Computed values

MnCoPtNi [Pmmm, #47], -0.75% biaxial strain in the (001) plane; r2SCAN meta-GGA (remark: without LO-TO splitting); highest optical phonon frequency at Γ 273 1/cm
LiInTe2 [P-3m1, #164], at 4 GPa; DFT-LDA (remark: without LO-TO splitting); highest optical phonon frequency at Γ 297 1/cm
Sr2HfZrO6 [I4/m, #87]; SevenNet-l3i5 (machine-learned potential); average volume per atom 14 A^3/atom
NbN [Pm-3m]; SevenNet-0 (machine-learned potential) (remark: without LO-TO splitting); highest optical phonon frequency at Γ 250 1/cm
Pd9InSn2 [P-3m1]; revTPSS (remark: doubtful: it includes the strain energy of another functional's geometry); formation energy per atom -0.6 eV atom⁻¹
L10 AuCu [P4/mmm, #123], -0.8% uniaxial strain along [001]; r2SCAN meta-GGA; lowest zone-centre optic mode frequency (negative when imaginary) 138.7 1/cm
Na2InSbBr6 [R3]; r2SCAN meta-GGA; average volume per atom 33 A^3/atom
HgPb3S3Se [R3m, #160]; DFT (PBEsol) (remark: doubtful); average electron effective mass 0.22 m_0
SrCaNCl [R3m, #160]; HSE12s; computed Eg^dir 3.219 eV
AgHS [Aem2, #39], -0.75% biaxial strain in the (100) plane; rVV10; computed energy gap 1.7 eV
In2NAs [P3m1, #156], -1.5% biaxial strain in the (10-10) plane; DFT-LDA; average DOS within approximately ±0.2 eV of the Fermi level 0.178 states/eV per atom; average Fermi velocity 3.744 10⁵ m/s; strain energy Es 3.836 meV atom⁻¹; mean in-plane normal stress in the tension-positive convention -1.947 GPa
TiGaSi [Cmcm, #63], at 9 GPa; DFT-LDA; average DOS within approximately ±0.2 eV of the Fermi level 0.473 states/eV per atom
CaPdO3 [P6322, #182]; B3PW91; computed Eg^dir 3.906 eV
Si3C [P3m1, #156], at 5 GPa; HSE06 hybrid DFT; computed energy gap 0.0 eV
BaInN [P4/nmm, #129]; SG4; average volume per atom 23 A^3/atom
TiAs2O6Cl2 [P-3, #147]; HSE06+D3(BJ); average volume per atom 19 A^3/atom
LaCuIn3 [I4mm]; r2SCAN meta-GGA; out-of-plane (c-axis) ρλ product 22.73 10⁻¹⁶ Ω m²
SrHN [I4mm, #107]; PET-OMAD-S (machine-learned potential); incompressibility 60 GPa
ZrPd2Ga [Fm-3m, #225]; TM; average volume per atom 16 A^3/atom
Ba4SeS2Te [Pmmm, #47]; SCAN (remark: doubtful: it includes the strain energy of another functional's geometry); formation energy per atom -2.3 eV atom⁻¹
Ti6O [P-31m, #162], -1% uniaxial strain along [11-20]; r2SCAN meta-GGA; lattice parameter along the a axis 5.109 Å; lattice parameter c 4.733 Å; density ρ 4.741 g/cc; mean nearest-neighbour (NN) spacing 2.085 Å; minimum first-shell distance around Ti 2.077 Å; longest Ti bond length in the first coordination shell 2.091 Å; vs experiment: unstrained Ti6O (P-31m): a = 5.13, c = 4.74 Å (diffraction)
rock-salt MgSe [Fm-3m, #225]; r2SCAN meta-GGA (remark: doubtful: it includes the strain energy of another functional's geometry); formation energy per atom -1.5 eV atom⁻¹; vs experiment: formation enthalpy -272 kJ/mol (NaCl type (B1), 298 K)
BaSrCu2Si2 [P-3m1, #164], on the lattice of BaCaCu2Si2; DFT (PBEsol); phonon-limited in-plane resistivity ρab at room temperature 19.45 μΩ·cm; phonon-limited resistivity along the c axis at room temperature 122.0 μΩ·cm; electron-phonon coupling strength λ 0.469; mean free path of electrons at room temperature 4.786 nm
Nb2TaIr [P42/mmc, #131]; vdW-DF-cx; average DOS within approximately ±0.2 eV of the Fermi level 0.624 states/eV per atom